{"formula": "AuS2Br", "sg": "C2221", "xc": "HSE06", "calculated electronic band gap [eV]": 1.47}
{"formula": "Y16Rh15In", "sg": "Fm-3m, cubic", "xc": "r2SCAN", "magnetic moment [μB/atom]": 0.00}
{"formula": "CaTm2Te4", "sg": "P2/m, monoclinic", "xc": "the study of doping limits (r²SCAN+rVV10, against HSE06's band edges)", "n-type doping limit below the conduction band minimum [eV]": -0.47, "Fermi-level limit for hole doping, measured upward from the top of the valence band [eV]": 0.22, "lower of the n-type and p-type doping limits [eV]": -0.47}
{"formula": "Ga16Ge8OS7 (114)", "sg": "I-4, tetragonal", "xc": "r2SCAN", "specific surface energy [J/m^2]": 0.68}
{"formula": "Sr5Nb4O15", "sg": "P-3c1, trigonal", "experiment": "volume 13.30 Å³/atom (293 K, diffraction)", "xc": "r2SCAN", "cell volume per atom [Å3/atom]": 13.3}
{"formula": "TbCuAs2 (102)", "sg": "P4/nmm, tetragonal", "xc": "RPBE", "H adsorption energy (RPBE) [eV]": -0.12, "E_ads of CH3 (RPBE) [eV]": 0.66, "relative adsorption energy Ead(H) − Ead(CH3) at the RPBE level [eV]": -0.77}
{"formula": "Co2B", "sg": "I4/mcm", "case": "(111) surface", "xc": "r2SCAN", "specific surface energy [J/m^2]": 2.87}
{"formula": "Cu2NiO3", "sg": "Pmmn, orthorhombic", "xc": "r2SCAN", "cell volume per atom [Å3/atom]": 9.8}
{"formula": "V7Mo (02-21)", "sg": "R-3m, rhombohedral", "xc": "r2SCAN", "work function Φ [eV]": 3.74}
{"formula": "Hf2Se", "sg": "P6_3/mmc, hexagonal", "case": "copper at an interstitial site", "xc": "r2SCAN", "binding energy Eb of one inserted Cu atom [eV]": -2.10, "effective volume of one added copper atom [Å^3]": 18.0, "Cu-induced change in net cell magnetic moment (one atom added) [μ_B]": 0.00}
{"formula": "Ti2Mo2C3", "sg": "C2/m, monoclinic", "xc": "LDA", "bulk modulus K [GPa]": 258}
{"formula": "Gd3GaO6", "sg": "Cmc2_1, orthorhombic", "xc": "r2SCAN", "bulk modulus K [GPa]": 145}
{"formula": "osarsite (OsAsS)", "sg": "P2_1/c, monoclinic", "case": "neutral missing arsenic atom", "xc": "r²SCAN+rVV10", "vacancy-induced Δμ_tot [μ_B]": 0.98}
{"formula": "δ′-NbN", "sg": "P6_3/mmc, hexagonal", "case": "dilute B impurity", "xc": "r2SCAN", "ΔH_sol(B on N site) [eV]": -0.04, "solution energy of B on the N site at saturation [eV]": 1.13, "relaxation volume of B on the N site [Å^3]": 2.5}
{"formula": "AgCd2GaSe4", "sg": "I-42m, tetragonal", "xc": "r²SCAN+rVV10", "formation enthalpy [eV per atom]": -0.62}
{"formula": "BiHgO3", "sg": "R-3c, rhombohedral", "xc": "r²SCAN+rVV10", "formation enthalpy [eV per atom]": -0.81}